DFT results

Measurements on unstrained HInO2 (Pmn21) find a volume of 9.80 Å³/atom (diffraction). PET-OMat-S (machine-learned potential) predicts that HInO2 (Pmn21) (+3% uniaxial strain along [001]) has a V/N of 10.6 Å3/atom.

GGA-PBEsol predicts that Mg2ZnO3 (P-3m1) (-1% biaxial strain in the (11-20) plane) has a V/N of 9.3 Å3/atom.

MACE-MPA-0 (machine-learned potential) gives Ba2TiTaO6 (P4/mmm) (-2% biaxial strain in the (110) plane) a V/N of 13.4 Å3/atom.

PET-OMat-S (machine-learned potential) predicts that CdZnO2 (No. 26) has a V/N of 14.6 Å3/atom.

GFN1-xTB (tight binding) predicts that InGaAlP3 (No. 8) (uniaxially strained by +0.5% along [010]) has a V/N of 23.1 Å3/atom.

rev-vdW-DF2 predicts that In2NP (No. 156) has a V/N of 20.6 Å3/atom.

When unstrained AlCu (C2/m) is measured, the volume is 14.03 Å³/atom (diffraction). PET-MAD-S 1.6 (machine-learned potential) predicts that eta2-AlCu (-2.4% equibiaxial strain in (100)) has a V/N of 13.3 Å3/atom.

r²SCAN gives In3ScAl2N6 (No. 157) (uniaxially strained by -2.4% along [11-20]) a V/N of 13.4 Å3/atom.

r²SCAN predicts that RuNi (P4/mmm) has a V/N of 12.1 Å3/atom.

GGA-PBE predicts that NbMoN2 (No. 156) (under 4 GPa) has a V/N of 12.5 Å3/atom.

In the lab, unstrained CdTe (F-43m) shows a volume of 34.01 Å³/atom (diffraction). PET-MAD-S 1.6+D3(BJ) (machine-learned potential) predicts that zinc-blende CdTe (F-43m) (+1% biaxial strain in the (111) plane) has a V/N of 34.9 Å3/atom.

r2SCAN+D3(BJ) gives W2SSe2Te (No. 156) (P3m1-type order, 5% pairs of dissimilar atoms) a V/N of 20.9 Å3/atom.

SevenNet-l3i5 (machine-learned potential) gives Ca3AlNbO7 (No. 107) a V/N of 12.7 Å3/atom.

PET-MAD-S 1.6 (machine-learned potential) gives SrPbTi2S6 (P4/mmm) (at 1 GPa) a V/N of 21.4 Å3/atom.

When FeNi (P4/mmm) is measured, the volume is 11.49 Å³/atom (diffraction). GGA-PBE gives tetrataenite (FeNi) a V/N of 11.4 Å3/atom.

As measured, AgCl (Fm-3m) has a volume of 21.33 Å³/atom (diffraction). CHGNet 0.3.0 (machine-learned potential) gives NaCl-type AgCl a V/N of 22.1 Å3/atom.

r²SCAN predicts that Ge3Si3N8 (No. 159) has a V/N of 11.3 Å3/atom.

GGA-PBEsol predicts that ScAlN2 (No. 187) has a V/N of 11.6 Å3/atom.

MACE-MPA-0 (machine-learned potential) predicts that BaMgOS (No. 63) has a V/N of 21.0 Å3/atom.

PET-OMat-S+D3(BJ) (machine-learned potential) gives CdZnS2 (P3m1) (+1.2% biaxial strain in the (0001) plane) a V/N of 22.6 Å3/atom.

Measurements on SiO2 (P3121) find a volume of 12.62 Å³/atom (diffraction). GGA-PBEsol predicts that α-quartz SiO2 has a V/N of 12.8 Å3/atom.

MACE-MPA-0 (machine-learned potential) predicts that AgPbLaTeO6 (F-43m) has a V/N of 14.6 Å3/atom.

PET-OMAD-S (machine-learned potential) predicts that MgScGaSnN4 (No. 6) has a V/N of 13.3 Å3/atom.

GGA-PBE predicts that TaP (P-62m) has a V/N of 18.1 Å3/atom.

MACE-MPA-0 (machine-learned potential) predicts that Cd3In (Pm-3m) has a V/N of 24.1 Å3/atom.

GGA-PBEsol predicts that MgZnO2 (No. 65) has a V/N of 12.4 Å3/atom.

r²SCAN predicts that TiNb4CN4 (No. 12) has a V/N of 10.6 Å3/atom.

MACE-MPA-0 (machine-learned potential) gives FePt2Ni (No. 123) (+1% equibiaxial strain in (110)) a V/N of 14.0 Å3/atom.

Experimentally, unstrained B6O (R-3m) has a volume of 7.34 Å³/atom (diffraction). SCAN gives alpha-B6O (uniaxially strained by -4.5% along [0001]) a V/N of 7.0 Å3/atom.

GGA-PBE gives CoPd (P-6m2) a V/N of 13.4 Å3/atom.

GGA-PBEsol gives FePtNi2 (No. 51) (uniaxially strained by -1.2% along [100]) a V/N of 11.9 Å3/atom.

PET-OMat-S (machine-learned potential) predicts that NaAs (P212121) (at 4 GPa) has a V/N of 21.9 Å3/atom.